Simulation summary

Crystal; Symmetry; System; Method; Remark; Result; measured
3C-SiC; F-43m; +1.2% shear strain between [001] and [110]; B3LYP; -; theoretical band gap 2.9 eV; unstrained SiC (3C, F-43m): band gap = 2.36 eV (298 K)
Ba2FeNbO6; Amm2; -1% biaxial strain in the (001) plane; CHGNet 0.3.0 (machine-learned potential); -; volume 14 Å³/atom; -
monoclinic yttrium indium aluminum nitride (YInAl2N4); Cm, no. 8; -; WC; -; theoretical smallest direct gap 1.730 eV; -
trigonal ZnMnSeS; P3m1, no. 156; biaxial ε∥ = -0.8%, (0001) plane; PBE; doubtful: the gap is so narrow that the bands may be crossed or inverted; theoretical band gap 0.0 eV; -
Ta2NbSi6; C222; +2% biaxial strain in the (001) plane, other dimensions held; WC; doubtful: the average over energy may be far from the value at the Fermi level itself, and can even change the other way; density of states within about 0.2 eV of the Fermi level 0.363 states/eV per atom; -
hexagonal boron phosphide; P6_3/mmc, no. 194; -; GFN1-xTB (tight binding); -; volume 16 Å³/atom; BP (F-43m): volume = 11.77 Å³/atom (diffraction)
monoclinic titanium platinum silicide (Ti3PtSi4); Pm, no. 6; biaxial ε∥ = +0.8%, (001) plane; MACE-MPA-0 (machine-learned potential); -; volume 15 Å³/atom; -
trigonal europium cadmium zinc phosphide (EuCdZnP2); P3m1, no. 156; under biaxial strain of +3% in the (11-20) plane, other dimensions fixed; PW91; -; largest spin moment on one atom 6.754 μB; -
MnFeAl2; P4/mmm; -; PBEsol; -; volume 12 Å³/atom; -
trigonal molybdenum cobalt nickel silicide (Mo2Co2NiSi4); P3m1, no. 156; biaxial ε∥ = -1.5%, (0001) plane; PBE; -; density of states within about 0.2 eV of the Fermi level 0.429 states/eV per atom; -
monoclinic ordered Na0.5Li0.5MnO2; P2, no. 3; -3% [001] uniaxial strain; PBE; -; net moment 0.0 μB/atom; -
orthorhombic Fe-Pt-Ni-Ag compound Fe5Pt2Ni4Ag; Pmm2, no. 25; +0.75% shear deformation between [010] and [001]; vdW-DF2; -; net moment 1.4 μB/atom; -
monoclinic AlBN2; Cm, no. 8; -; HSE06@PBE; -; theoretical smallest direct gap 4.846 eV; -
orthorhombic copper manganese indium fluoride (Cu2MnInF7); Imma, no. 74; -; PBE+U; -; "lattice constant a 7.991 Å; lattice constant b 11.04 Å; lattice constant c 7.251 Å"; -
Hf3SnO8; Immm; on the lattice of Ti3SnO8; r2SCAN; without LO-TO splitting; top optical phonon 963 cm-1; -
cubic lithium strontium aluminum telluride (Li3SrAlTe4); P-43m, no. 215; biaxial ε∥ = +2%, (001) plane; PBE; -; theoretical band gap 1.3 eV; -
BeCd4Se2Te3; Cm; +1% uniaxial strain along [001]; r2SCAN; -; volume 30 Å³/atom; -
TiTaRe2; Pmmm; +2% biaxial strain in the (010) plane; PBEsol; -; "longest distance from Ti to its first shell of neighbours 2.795 Å; strain normal to the (010) plane -1.756 %"; -
zirconium nitride bromide; -; two-dimensional crystal, +1% in-plane biaxial strain; PBEsol; -; electron affinity 4.7 eV; -
monoclinic manganese tin fluoride (MnSnF4); C2/c, no. 15; -; PBE+U; -; largest spin moment on one atom 4.660 μB; -
monoclinic ordered Hf0.75Zr0.25S1.5Se0.5; Pm, no. 6; biaxial ε∥ = +1.5%, (001) plane; PBE+D3(BJ); -; "hole mass (harmonic mean over directions) 0.603 m_e; energy relative to the unstrained cell 4.576 meV/atom; mean in-plane stress, positive in tension 2.252 GPa"; -
WMoS3Se; P3m1; -; LAK; -; mean electron mass 0.58 m_e; -
Ga2Al2Sb3P; P3m1; -3% biaxial strain in the (0001) plane; PBE+D3(BJ); -; theoretical band gap 0.2 eV; -
monoclinic SnHfSi2O8; Pm, no. 6; ordering with Pm symmetry, 44% of pairs unlike; MACE-MPA-0 (machine-learned potential); doubtful: a label or description may not fit the structure that was computed; energy relative to the Pm order with 22% unlike pairs 0.000 meV/atom; -
anti-NiAs-type niobium mononitride; -; biaxial ε∥ = +3%, (0001) plane; r2SCAN; -; strain normal to the (0001) plane -1.450 %; -
InAlGa3Sb5; Pm; +3% uniaxial strain along [001]; PBEsol; -; volume 30 Å³/atom; -
hexagonal ordered Hf0.5Zr0.5N; P-6m2, no. 187; biaxial ε∥ = +0.75%, (10-10) plane; PBEsol; -; theoretical band gap 0.0 eV; -
W4Mo3; Fmm2; -; PET-OMAD-S (machine-learned potential); -; volume 16 Å³/atom; -
cubic tin silicide (SnSi2); Fm-3m, no. 225; -; PET-OMAD-S (machine-learned potential); -; volume 22 Å³/atom; -
rock-salt germanium monoselenide; Fm-3m, no. 225; -; rev-vdW-DF2; -; "longitudinal speed of sound in a polycrystal 4.607 km/s; transverse speed of sound in a polycrystal 2.825 km/s; elastic Debye temperature 325.8 K"; -
trigonal yttrium indium nitride (YIn5N6); P-3m1, no. 164; -; PET-OMat-S+D3(BJ) (machine-learned potential); -; volume 13 Å³/atom; -
cubic ordered Ba0.5Sr0.5TiO3; Fm-3m, no. 225; biaxial ε∥ = +1.5%, (001) plane; LDA; -; theoretical band gap 1.7 eV; Ba0.5Sr0.5TiO3 (alloy, Pm-3m): optical gap = 3.2 eV (film, spin-coated at 8000 rpm on Si(100), annealed 850 C, reflectance Tauc plot)